First-principles data

| Crystal | Space group | Case | Method | Remark | Result | expt. |
|---|---|---|---|---|---|---|
| epsilon-indium monoselenide | P-6m2 | -2.4% biaxial strain in the (0001) plane | LDA | - | energy relative to the unstrained structure 9.114 meV/atom; avg. in-plane stress (+ = tension) -2.231 GPa | - |
| NbCu2KSe4 | Ama2 | - | PBE | - | lattice parameter a 7.836 angstrom; cell length b 19.32 angstrom; c 5.733 angstrom; volumetric mass density 4.399 g/cm³; mean nearest-neighbor separation 2.571 angstrom; minimum distance from Nb to its nearest neighbors 2.423 angstrom | a = 7.645, b = 18.791, c = 5.663 Å (single crystal, 106 K, single-crystal X-ray diffraction, on the paper's own axes) |
| ordered Hf0.25Zr0.25Ti0.5N | Pmmm | -0.8% biaxial strain in the (010) plane | PBEsol | - | average volume per atom 10.5 Å³ per atom | - |
| FePd | P-6m2 | on the lattice of CoFe | PBEsol | - | ρ_0λ averaged over transport directions 4.176 10⁻¹⁶ Ω m²; ρλ figure of merit for basal-plane transport 4.059 10⁻¹⁶ Ω m²; ρλ product along [001] 4.433 10⁻¹⁶ Ω m² | - |
| rock-salt aluminum nitride | - | - | r2SCAN | - | calculated smallest direct gap 6.459 eV | AlN (F-43m): smallest direct gap = 5.93 eV (film, spectroscopic ellipsometry) |
| AlNiLa | Pnma | - | PBE | - | largest on-site spin moment 0.000 μ_B | - |
| ordered Sc0.5Ga0.25Al0.25N | Imm2 | +1.5% uniaxial strain along [010] | PBEsol | doubtful | CBM effective mass 0.27 m_0 | - |
| δ-titanium nitride | - | - | PBEsol | - | average volume per atom 9.3 Å³ per atom | volume = 9.49 Å³/atom (diffraction) |
| ordered Cd0.5Zn0.5Te | P3m1 | -3% biaxial strain in the (0001) plane | PET-OMAD-S (machine-learned potential) | without LO-TO splitting | highest Γ-point phonon frequency 184 1/cm | - |
| LuYLa2O6 | Pm | -2.4% uniaxial strain along [010] | PBE | doubtful | CBM effective mass 1.35 m_0 | - |
| Co6NbW | P4/mmm | +3.6% biaxial strain in the (001) plane | PBEsol | - | average volume per atom 11.8 Å³ per atom | - |
| body-centered cubic lithium | - | - | r²SCAN+D3(BJ) | - | density of states within about 0.2 eV of the Fermi energy 0.435 states/eV per atom; mean Fermi velocity ⟨v_F⟩ 9.265 10⁵ m/s; polycrystalline shear modulus in the Voigt-Reuss-Hill approximation 4.35 GPa; isotropic Young's modulus in the Voigt–Reuss–Hill (VRH) scheme 11.81 GPa; single-crystal elastic constant C11 15.06 GPa; single-crystal elastic constant C12 13.39 GPa | shear modulus = 4.24 GPa, Young's modulus = 11.7 GPa (bcc), C11 = 13.3 GPa (298 K, EBSD-coupled nanoindentation), C12 = 11.3 GPa (bcc, single crystal, 195 K, adiabatic) |
| ordered K0.5Na0.5BiHf2O6 | Pmm2 | +0.5% biaxial strain in the (100) plane | PBEsol | - | reciprocal of the direction-averaged inverse hole effective mass 1.775 m_0; energy relative to the unstrained structure 0.465 meV/atom; avg. in-plane stress (+ = tension) 1.288 GPa | - |
| CdZnSSe | P3m1 | -1.5% biaxial strain in the (11-20) plane | HSE06@PBE | - | calculated smallest direct gap 1.700 eV | Cd0.5Zn0.5S0.5Se0.5 (wurtzite, P63mc): band gap = 2.45 eV (film, 300 K, optical transmission) |
| HfGeSi | Fdd2 | - | optB88-vdW | without LO-TO splitting | highest Γ-point phonon frequency 317 1/cm | - |
| ordered Si0.5Sn0.5 | P3m1 | - | LDA | - | lowest zone-centre optic mode frequency (negative when imaginary) 50.69 1/cm | - |
| Y2ZrNi4Si6 | I4/mmm | - | PBE | - | average volume per atom 16.2 Å³ per atom | - |
| B2 MgAg | Pm-3m | at 16 GPa | SCAN | - | density of states within about 0.2 eV of the Fermi energy 0.239 states/eV per atom; mean Fermi velocity ⟨v_F⟩ 13.85 10⁵ m/s | - |
| ordered GaP0.5As0.25Sb0.25 | Cm | - | PBE+D3 | - | heat of formation -0.30 eV/atom | - |
| Hg2SeTe | P3m1 | - | WC | - | average volume per atom 31.9 Å³ per atom | - |
| rutile-type zirconia | P42/mnm | - | rigid-ion Morse (force field) | without LO-TO splitting | highest Γ-point phonon frequency 929 1/cm | ZrO2 (monoclinic, P21/c): highest zone-centre phonon = 757 cm⁻¹ (highest Raman-active mode, Raman spectroscopy) |
| Cd2SSe | P4/mmm | - | PBE | - | volumetric mass density 6.248 g/cm³; mean nearest-neighbor separation 2.815 angstrom; lattice parameter a 3.981 angstrom; c 5.633 angstrom; mean Cd-site bond distance (CN = 6) 2.815 angstrom | - |
| CdSnO2 | P4mm | - | r²SCAN+rVV10 | - | average volume per atom 16.6 Å³ per atom | - |
| SnSiO4 | Cmmm | - | PBE0@PBE | - | calculated energy gap 4.45 eV | - |
| CoMn3O4 | R-3m | - | MACE-MPA-0 (machine-learned potential) | without LO-TO splitting | highest Γ-point phonon frequency 459 1/cm | - |
| ordered Cd0.25Hg0.75Se | P-43m | -1.5% biaxial strain in the (001) plane, other dimensions held | r2SCAN | - | mean nearest-neighbor separation 2.642 angstrom; minimum distance from Se to its nearest neighbors 2.635 angstrom; longest Se bond length in the first coordination shell 2.654 angstrom | - |
| CrTa2N3 | P-62m | at 9 GPa | PBEsol | - | calculated energy gap 0.00 eV | - |
| brucite (MgH2O2) | - | - | r²SCAN+rVV10 | - | average volume per atom 7.7 Å³ per atom | volume = 8.20 Å³/atom (diffraction) |
| WTiZrSi6 | P2 | - | LAK | - | average volume per atom 14.7 Å³ per atom | - |
| Mg2TiSiO6 | R3 | - | rigid-ion Morse (force field) | - | polycrystalline shear modulus in the Voigt-Reuss-Hill approximation 79.06 GPa; isotropic Young's modulus in the Voigt–Reuss–Hill (VRH) scheme 206.5 GPa; single-crystal elastic constant C11 347.4 GPa; single-crystal elastic constant C12 148.2 GPa; single-crystal elastic constant C13 80.41 GPa; single-crystal elastic constant C33 299.1 GPa | - |
| GaSc2N3 | P-3m1 | - | PBE | - | bulk modulus B_0 200 GPa | - |
| NiFeB | Cm | - | MACE-MPA-0 (machine-learned potential) | - | bulk modulus B_0 227 GPa | - |